DFT results

Formula, Symmetry, System, Functional, Remark, Calculated bandgap energy [eV], experiment
Ta10Nb, C2/m, "(001) face, t_film = 14.2 Å", HSE12s, -, 0.00, -
HfMn2P2, I4/mmm, "(100) face, t_film = 3.8 Å", hybrid DFT (HSE06), -, 0.00, -
ordered AlP0.6As0.4, -, "(010) film, roughly 8 Å in thickness, a {110} face of the cubic parent, outermost arsenic substituted with antimony", DFT (r2SCAN), -, 1.44, -
BeTlCl3, C2/m, -, r2SCAN+SOC, -, 4.21, -
ScBiTe3, R3m, "sheet, 1L", SOGGA, -, 1.33, -
Fe2Ir, C2/m, "(100) face, t_film = 16.7 Å", DFT (PBEsol), -, 0.00, -
CuAlTe2, Pm, "sheet, 1 layer", HSE06+D3, doubtful, 1.87, bulk CuAlTe2 (I-42d): band gap = 2.06 eV
Al5N2AsSb2, Imm2, -, hybrid DFT (HSE06), -, 0.00, -
HfTi3P2, I4mm, "(100) surface, 3.6 Å film", SCAN+rVV10, -, 0.00, -
Zr2NiP2, P63/mmc, "(11-20) surface, 7.5 Å film", DFT (PBEsol), -, 0.00, -
MgHfBi, -, "(100) film, approximately 11 Å in thickness, {110}-oriented with respect to the parent tetragonal axes", DFT (LDA), -, 0.00, -
CeO, Fm-3m, "(001) surface, 7.4 Å film", hybrid DFT (HSE06), -, 0.00, -
Mo3Rh, Pm-3n, -, AM05+SOC, -, 0.00, -
Ca8Mg2Rh, C2/m, "(001) face, t_film = 20.1 Å", DFT (r2SCAN), -, 0.00, -
LaYAu4, -, "(101) film, about 10 Å thick", DFT (r2SCAN), -, 0.00, -
lithium chloride, -, "(110) film, roughly 12 angstroms thick", DFT (r2SCAN), -, 4.69, -